rhombohedral Y₂SiTe [R-3m] by r²SCAN+rVV10 => enthalpy of formation -1.3 eV/atom
Sr2Sn3Bi3 [R-3m] by r2SCAN meta-GGA => solar absorptance of a flat surface 20 %, Q_LSP (−ε′/ε″) at 633 nm 1.51, R at 633 nm 81 %, luminous transmittance in daylight (10 nm film) 25 %
tetragonal LiF [P4₂/mnm] by r²SCAN+rVV10 => lowest optical phonon frequency at Γ 71 cm-1, highest zone-centre phonon wavenumber with the longitudinal-optical (LO) correction 724 cm-1
monoclinic InSr₂SbO₆ [P2₁/c] by r²SCAN, averaged at 300 K => average hole effective mass 2.40 m_e
rhombohedral InScBr₆ [R3] by G0W0 from r²SCAN, before the exciton => theoretical G0W0 band gap without excitonic effects 4.87 eV
cubic CaNaSb [F-43m] by r2SCAN meta-GGA => net magnetization 0.0 μB/atom
LaB2C2 [I4/mcm] by r2SCAN meta-GGA => ρ 5.28 g/cm3, energy relative to competing phases -85 meV per atom, cohesive energy 6.82 eV/atom, electronic DOS g(E_F) 0.15 per eV per atom
rhombohedral Ba₂MgB₂O₆ [R-3m] by r2SCAN meta-GGA => bulk modulus B_0 99 GPa
orthorhombic GaPtMg [Pnma] by r2SCAN meta-GGA => ρ 9.53 g/cm3, energy relative to competing phases -27 meV per atom, cohesive energy 4.19 eV/atom, electronic DOS g(E_F) 0.31 per eV per atom
YMg2Ni [Cmcm] by r²SCAN, for the best-conducting or the mean polarisation => lowest plasmon energy (best-conducting or mean polarization) 12.47 eV
monoclinic AlOBr [P2₁/c] by r²SCAN+rVV10 => mean atomic volume 21 Å³/atom
tetragonal SiC₂N₄ [P-4n2] by r²SCAN+rVV10 => net magnetization 0.0 μB/atom
orthorhombic NiAsP [Pmn2₁] by r²SCAN+rVV10 => ρ 6.14 g/cm3, energy relative to competing phases 21 meV per atom, cohesive energy 4.20 eV/atom, electronic DOS g(E_F) 0.32 per eV per atom
cubic Pt₆IrMg [Fm-3m] by r2SCAN meta-GGA => hyperbolic bandwidth 0.00 eV, chroma 5, CIE 1976 lightness (L*) 89, a* (redness/greenness) 1, yellowness (b*) 5, lowest plasma energy E_p over electric-field directions 6.88 eV
rhombohedral BiAgP₂Se₆ [R3] by HSE06 hybrid DFT => theoretical band gap 2.4 eV [measured: BiAgP2Se6 (R-3): band gap 1.6 eV (an indirect gap, at 20 K, by optical transmission, on a thin flake)]
tetragonal Bi₃RbO₄Cl₂ [P4/mmm] by r²SCAN, of the electrons alone => optical birefringence 0.224, refractive index 2.144
trigonal SnLi₂F₆ [P-31m] by HSE06 hybrid DFT => theoretical band gap 7.9 eV
cubic Rh₄YLi [F-43m] by DFT (PBEsol) => ρ 8.68 g/cm3, electronic DOS g(E_F) 1.19 per eV per atom
ScW2C [I4/mmm] by r²SCANh => ρ 12.02 g/cm3
triclinic NeHg₂SbF₆ [P-1] by r²SCAN+rVV10 => mean atomic volume 17 Å³/atom
ScH [Fm-3m] by r2SCAN meta-GGA => theoretical band gap 0.0 eV
trigonal SnCl₃ [P31c] by HSE06 hybrid DFT => theoretical smallest valence-to-conduction band separation at the same k-point 3.27 eV
hexagonal Pb₃CuZr₅ [P6₃/mcm] by r2SCAN meta-GGA => hyperbolic bandwidth 0.00 eV, chroma 3, CIE 1976 lightness (L*) 75, a* (redness/greenness) -2, yellowness (b*) 3, lowest plasma energy E_p over electric-field directions 1.72 eV
NbW [Cmmm] by r²SCAN, from the Fermi surface => mean plasma frequency 6.66 eV